Zn₂CdO₃ (P3m1, trigonal) by HSEsol -> calculated widest gap near the Fermi level 1.317 eV, calculated gap between filled and empty levels 1.317 eV
Ru₂TaTi (P4/mmm, tetragonal), (110) facet, thickness t = 6.5 Å by r²SCAN+rVV10 -> density of states within about 0.2 eV of the Fermi level 0.743 states/eV per atom
CuPt-ordered AlGaAs₂ (R3m, rhombohedral), (112̄0) facet, thickness t = 8.0 Å by GGA-PBEsol -> calculated band gap 0.99 eV
rock-salt SnSe (Fm-3m), (001) surface, 8.9 Å film by HSE06 (remark: doubtful: the step to a band edge, which was taken from another method's bands, may not hold here) -> calculated smallest direct gap 0.635 eV [experiment: bulk SnSe (orthorhombic (GeS-type, Pnma)): smallest direct gap = 1.07 eV (single crystal, 20 K, photoreflectance)]
NiSi2 (Fm-3m), (111) surface, 15.7 Å film by LDA (remark: doubtful: it includes the strain energy of another functional's geometry) -> surface energy 1.30 J/m2
NaCsCl₂ (R3̄m, rhombohedral), (112̄0) facet, thickness t = 4.4 Å by GGA-PBE -> mean distance to the nearest neighbour 2.848 Å, distance between the film's outermost nuclei 2.851 Å, shortest distance between two atoms 2.686 Å
TiHfN₂ (P4/mmm, tetragonal), (110) facet, thickness t = 4.4 Å by GGA-PBE -> work function 2.64 eV
Ga₂TeSe (R3m, rhombohedral), Ga-site Cd (next to 1 Ga and 3 Se), 1 in every 14 substituted by PBE+D3(BJ) (remark: doubtful) -> substitution energy 0.41 eV
Sn₂Zn₄SiGeN₈ (P1, triclinic) by PET-OMAD-S+D3(BJ) (machine-learned potential) -> transverse speed of sound in a polycrystal 3.568 km/s, elastic Debye temperature 520.9 K
MoSSe, neutral Se on the S site in a sheet, 36 atoms/cell by GGA-PBE -> height between the outermost atoms 3.428 Å, mean outward shift of the defect site's first shell of neighbours 0.008 Å, largest shift of a host atom 0.050 Å
beta-GaAlO₃, (100) facet, thickness t = 20.9 Å by GGA-PBE -> ionization potential 6.91 eV
TiAl2 (Cmmm), (010) surface, 12.1 Å film by GGA-PBEsol -> mean distance to the nearest neighbour 2.710 Å, distance between the film's outermost nuclei 10.28 Å, shortest distance between two atoms 2.665 Å
AlY₂LaO₆ (R3, rhombohedral), O-site N (next to 1 Al, 1 La and 2 Y), 16.7% N doping by PW91 -> net spin moment of the cell 1 μB, largest spin moment on one atom 0.723 μB
Mg₄Se₃Te (P3m1, trigonal) by HSE06@PBE -> calculated widest gap near the Fermi level 2.466 eV, calculated gap between filled and empty levels 2.466 eV
Bi₂Sc₂As₃I₃ (C2/m, monoclinic), 2D sheet, 2L by PBE+D3(BJ) -> cleavage energy 0.45 J/m2
In₄GaAs₂Bi₃ (I4̄m2, tetragonal), (100) facet, thickness t = 6.9 Å by GGA-PBE (remark: doubtful) -> density of states within about 0.2 eV of the Fermi level 0.147 states/eV per atom
GaAl₃Li₄O₈ (C2, monoclinic) by LDA (remark: doubtful: it includes the strain energy of another functional's geometry) -> energy of mixing from LiAlO2 and LiGaO2 in the P41212 structure 2.657 meV/atom
silicon carbide (P6₃/mmc, hexagonal), (101̄0) facet, thickness t = 12.4 Å by MACE-MPA-0 (machine-learned potential) -> surface energy 1.66 J/m2 [experiment: SiC (phase not stated): mean surface energy = 2.8 J/m² (ceramic)]
GaIn₂P₃ (P3m1, trigonal), (112̄0) facet, thickness t = 8.1 Å by HSE06@PBE -> electron affinity 3.73 eV
theta-alumina (C2/m, monoclinic), (110) facet, thickness t = 11.3 Å by HSE06@PBE -> calculated smallest direct gap 4.458 eV [experiment: bulk Al2O3 (R-3c): band gap = 8.8 eV]
YLa₃ (P6₃/mmc, hexagonal), Y-site Ca, 1 in every 6 substituted by WC (remark: doubtful: it includes the strain energy of another functional's geometry) -> substitution energy 0.11 eV
TiZrGe₂ (Amm2, orthorhombic), (010) facet, thickness t = 5.8 Å by GGA-PBEsol -> density of states within about 0.2 eV of the Fermi level 0.899 states/eV per atom
CdMgS₂ (R3m, rhombohedral) by HSEsol -> calculated smallest direct gap 2.829 eV
orthorhombic tridymite (silica) (C222₁, orthorhombic) by non-SCC DFTB (tight binding) -> volume 13.9 Å³/atom [experiment: volume = 15.08 Å³/atom (diffraction)]